## Ta3SnS8 (Imm2)
PET-OMAD-S (machine-learned potential) results
remark: doubtful: it includes the strain energy of another functional's geometry
E_form: -0.83 eV per atom

## In2Ga2N3As (Pm, No. 6)
SCAN results
volume: 15.9 A^3/atom

## MoReS2Se2, 2D form
PBE results
remark: doubtful
work function Φ: 4.56 eV

## 2H-GaAs, -2.4% biaxial strain in the (0001) plane
LDA results
remark: without LO-TO splitting
top zone-centre optical mode: 288 1/cm
measured: GaAs (P63mc): highest zone-centre phonon 267 cm⁻¹ (nanostructure, Raman scattering at room temperature)

## matlockite-type BiOI
PBE0@PBE results
theoretical minimum vertical band gap: 3.245 eV
measured: smallest direct gap 1.94 eV (298 K, optical absorption)

## Ca4SbAs (I4mm, No. 107)
MACE-MPA-0 (machine-learned potential) results
c44: 24.49 GPa
ν_H: 0.188
isotropic aggregate V_P: 4.555 km/s
transverse elastic wave velocity in the polycrystal: 2.824 km/s
Θ_D (elastic): 298.6 K

## inverse perovskite Sc3AlC
AM05+SOC results
density of states N(E) averaged over approximately E_F ± 0.2 eV: 0.231 states/eV per atom

## TiHf2NbO8 (Pmmm)
SCAN results
remark: doubtful
density of states N(E) averaged over approximately E_F ± 0.4 eV: 0.233 states/eV per atom
spin polarisation of the electronic states near the Fermi level: 37.74 %

## WSe2, 2D form
PBE results
mean nearest-neighbour distance: 2.548 Å
vertical distance between the top and bottom atoms: 3.360 Å
lattice parameter a: 3.318 Å
avg. NN distance at the Se site (3 neighbors): 2.548 Å

## delta-MoN (P63mc), -2% uniaxial strain along [0001]
r2SCAN results
uniaxial stress (+ tensile, − compressive): -11.96 GPa

## GeSi2O6 (C222)
r2SCAN+rVV10 results
volume: 14.4 A^3/atom

## InAl4Sb5 (R3m), at 1 GPa
PET-OMat-S (machine-learned potential) results
volume: 30.8 A^3/atom

## HgGeO3 (R32, No. 155)
r2SCAN results
volume: 11.8 A^3/atom

## Li2Co3TaO8 (R-3m, No. 166), -2% uniaxial strain along [0001]
PBE results
hole effective mass (harmonic mean over directions): 2.772 m_0

## GeSiO4 (Cmmm, No. 65), +1.6% uniaxial strain along [100]
PBEsol results
volume: 8.7 A^3/atom

## Sn3PO4F3 (R3, No. 146), -0.5% biaxial strain in the (0001) plane
LDA results
volume: 15.8 A^3/atom
measured: unstrained Sn3PO4F3 (R3): volume 17.34 Å³/atom (diffraction)

## TiCd2 (P63/mmc)
PBE results
spin polarisation of the electronic states near the Fermi level: -3.88 %

## RuFeBr6, sheet, -1.6% biaxial strain in its plane
PET-OMat-S (machine-learned potential) results
strain energy per atom: 11.27 meV per atom
average in-plane stress σ_2D (+ tensile, − compressive): -1.179 N/m

## D019 V3Sn (P6_3/mmc, No. 194)
PBEsol results
volume: 15.0 A^3/atom
measured: volume 15.99 Å³/atom (diffraction)

## Cd4SSe2Te (P3m1), +2% biaxial strain in the (0001) plane
TASK results
theoretical electronic band gap: 1.53 eV

## MgZnO2 (C2/m, No. 12), -1.2% uniaxial strain along [100]
PBEsol results
volume: 9.5 A^3/atom

## Pb2NiN2 (I4/mmm, No. 139), at 12 GPa
rev-vdW-DF2 results
relative change in volume ΔV/V_0: -15.88 %

## InFePI (P4mm, No. 99)
MACE-MPA-0 (machine-learned potential) results
remark: doubtful: it includes the strain energy of another functional's geometry
E_form: 0.18 eV per atom

## ferroelectric orthorhombic ZrO2
r2SCAN results
theoretical electronic band gap: 4.38 eV
measured: ZrO2 (phase not stated): band gap 5.6 eV (nominal reported gap)

## TaNbP2 (Imm2, No. 44)
TPSS results
density of states N(E) averaged over approximately E_F ± 0.2 eV: 0.172 states/eV per atom
mean magnitude of the group velocity on the Fermi surface: 3.774 10⁵ m/s

## Ga2TeSe (Fmmm, No. 69), +0.5% biaxial strain in the (001) plane
PET-OMAD-S (machine-learned potential) results
strain energy per atom: 0.289 meV per atom
mean in-plane stress (negative in compression): 0.384 GPa

## double perovskite Sr2AlTaO6
PBE results
lattice parameter a: 7.860 Å
density ρ: 6.554 g/cm³
mean nearest-neighbour distance: 2.108 Å
measured: a = 7.791 Å (double perovskite)

## tetragonal SrNbO3, at 5 GPa
PET-OMat-S (machine-learned potential) results
H − H(Pm-3m): -10.24 meV per atom

## Nb2CN (P4/mmm, No. 123)
LAK results
density of states N(E) averaged over approximately E_F ± 0.2 eV: 0.456 states/eV per atom
mean magnitude of the group velocity on the Fermi surface: 7.705 10⁵ m/s

## Ge2SSe, 2D form, +2% uniaxial strain along a shortest lattice vector
rev-vdW-DF2 results
electron affinity χ: 3.57 eV

## CdPbBi2 (P-4m2)
LDA results
E_form: 0.08 eV per atom

## 2H-SnS2 (P-3m1, No. 164), -1.6% biaxial strain in the (0001) plane
LDA results
theoretical electronic band gap: 1.19 eV
measured: unstrained SnS2 (P-3m1): band gap 2.17 eV